When D024 HfPd₃ is calculated with GGA-PBE, the mean atomic volume is 16 Å³/atom. When it is measured, the volume is 15.57 Å³/atom (diffraction).
We ran HSE on Be₂PN₃ (No. 36) and found that its calculated bandgap is 5.2 eV.
We ran r2SCAN+rVV10 on CsSmS2 (R-3m) and found that its G-modulus is 27.1 GPa and its tensile modulus is 67.9 GPa.
We ran r²SCAN on PdF4 (P41212) and found that its heat of formation is -1.3 eV atom⁻¹.
We ran r2SCAN+rVV10 on PdTeCl (C2/m) and found that its D_calc is 5.50 g/cm³, its formation energy ΔEcp relative to the most competing phases is 67 meV/atom and its atomization energy per atom is 3.27 eV atom⁻¹.
We ran r²SCAN on NaAu₂Si₂ (No. 139) and found that its mean atomic volume is 19 Å³/atom.
We ran HSE on scheelite-type SrZnF₄ and found that its calculated bandgap is 7.6 eV.
We ran r²SCAN on LiMgRhAu (No. 216) and found that its net spin moment is 0.0 μB/atom.
When NaAcF₄ (No. 143) is calculated with r²SCAN, the net spin moment is 0.0 μB/atom.
When In₂Cr₂O₇ (No. 82) is calculated with r2SCAN+U, the site magnetic moment (max.) is 1.72 μB and the magnetisation μ0M is 0.39 T.
When GdNiIn (P-62m) is calculated with r²SCAN, the D_calc is 8.98 g/cm³, the formation energy ΔEcp relative to the most competing phases is -4 meV/atom, the atomization energy per atom is 4.20 eV atom⁻¹ and the DOS(EF) is 0.61 per eV per atom.
When FeNiP (No. 189) is calculated with GGA-PBE, the D_calc is 7.32 g/cm³, the formation energy ΔEcp relative to the most competing phases is 5 meV/atom, the atomization energy per atom is 4.88 eV atom⁻¹ and the DOS(EF) is 0.48 per eV per atom.